Computed values

[DFT (PBEsol)] InSbTe2, As substituting for Te (5-fold site) in a sheet, 1 in 16: average DOS within approximately ±0.4 eV of the Fermi level = 0.331 states/eV per atom
[HSE06 hybrid DFT] ordered Zn0.5Cd0.25Hg0.25Se (I-42m): mean atomic volume = 26.1 A^3/atom
[SevenNet-l3i5 (machine-learned potential)] PtCoSe4, Ga atom occupying a Co lattice site in a sheet, 1 out of 6: substitution energy E_sub = -0.62 eV
[DFT-LDA] B6PAs3Sb2 (P3m1), Bi atom occupying an As lattice site (site 1 of 3), 1 out of 12: calculated maximum gap around the Fermi energy = 0.547 eV, calculated occupied-unoccupied gap = 0.547 eV
[r2SCAN meta-GGA] PdSmKO3(100) slab (C2/m), 6.3 Å thick layer (remark: doubtful: the cell isn't fully relaxed): net magnetic moment μ = 0.83 μB/atom
[r2SCAN meta-GGA] In2Y3Sr(110) slab (Pmc2_1), 14.0 Å thick layer: average DOS within approximately ±0.2 eV of the Fermi level = 0.825 states/eV per atom
[HISS] Bi3Pt2Te (P-3), Sb atom occupying a Bi lattice site, 1 out of 18: average DOS within approximately ±0.4 eV of the Fermi level = 0.363 states/eV per atom
[OFR2] TiTa3Mg4N8 (R-3m), O atom occupying a N lattice site (next to 3 Mg, 2 Ta and 1 Ti), 1 out of 16: average DOS within approximately ±0.4 eV of the Fermi level = 0.291 states/eV per atom
[HSE06 hybrid DFT] Al6ZnAg3 (P-3m1), neutral Al antisite on the Ag site (site 2 of 2), 40-atom supercell: average DOS within approximately ±0.4 eV of the Fermi level = 0.279 states/eV per atom
[DFT-LDA] Ti3Sc(001) slab (Pmmn), 15.7 Å thick layer: average DOS within approximately ±0.2 eV of the Fermi level = 1.400 states/eV per atom
[TM] CaBi2SnO6 (R3), Ti substituting for Sn, 1 in 4 (remark: doubtful: it includes the strain energy of another functional's geometry): substitution energy E_sub = -3.89 eV
[r2SCAN+D4] Cu3O (P-31m): average DOS within approximately ±0.4 eV of the Fermi level = 0.240 states/eV per atom
[r2SCAN meta-GGA] Cu2Ni2Ru(10-11) slab (R-3m), 6.6 Å thick layer: calculated energy band gap = 0.00 eV
[OFR2] In2Pt8Ni3Fe3 (Fmm2) (remark: doubtful: it includes the strain energy of another functional's geometry): ΔH_mix relative to Fe3Pt4In (Pmmm) and Ni3Pt4In (Pmmm) = -42.56 meV/atom
[BEEF-vdW] PtCoHf6 (Pm-3): mean atomic volume = 19.4 A^3/atom
[BEEF-vdW] Co5Rh4 (I4/mmm): average DOS within approximately ±0.4 eV of the Fermi level = 1.422 states/eV per atom, spin polarization near the Fermi level = -27.41 %, maximum local spin moment = 1.788 μ_B
[DFT-LDA] eulytite (bismuth orthosilicate), Cd atom occupying a Bi lattice site, 1 out of 8 (remark: doubtful: the moment doesn't fit the electron count, so bands are partly filled on this k-mesh): calculated maximum gap around the Fermi energy = 3.672 eV, calculated occupied-unoccupied gap = 0.000 eV; vs expt.: undoped Bi4Si3O12 (I-43d): optical gap = 4.35 eV (single crystal, transmission cut-off wavelength)
[SevenNet-0 (machine-learned potential)] MgYSn2 (P4/mmm), Li substituting for Mg, 1 in 8: substitution energy E_sub = -0.38 eV
[HSEsol] InSbS2Se (P21/m), sheet, 1 layer: calculated direct gap Eg,dir = 2.237 eV
[DFT (PBEsol)] Rh3Ru11 (P3m1), Au atom occupying a Ru lattice site (site 5 of 11), 9.09% Au substitution: average DOS within approximately ±0.4 eV of the Fermi level = 0.950 states/eV per atom
[r2SCAN+rVV10] ordered In0.75Ga0.25Te0.25S0.75 (Pm), neutral S antisite on the Te site, 32-site supercell, all Δμ = 0 relative to the elemental phases: defect formation energy = -0.94 eV
[r2SCAN meta-GGA] Al5V(10-10) slab (P6_322), 12.6 Å thick layer (remark: doubtful): work function φ = 3.88 eV
[mTASK] RhFeBaAs2(100) slab (I-4m2), 7.9 Å thick layer: net magnetic moment μ = 0.53 μB/atom
[HSE06 hybrid DFT] Cu2CdSnSSe3 (Cm), I substituting for Se (site 2 of 2), 1 in 12 (remark: doubtful): calculated maximum gap around the Fermi energy = 0.463 eV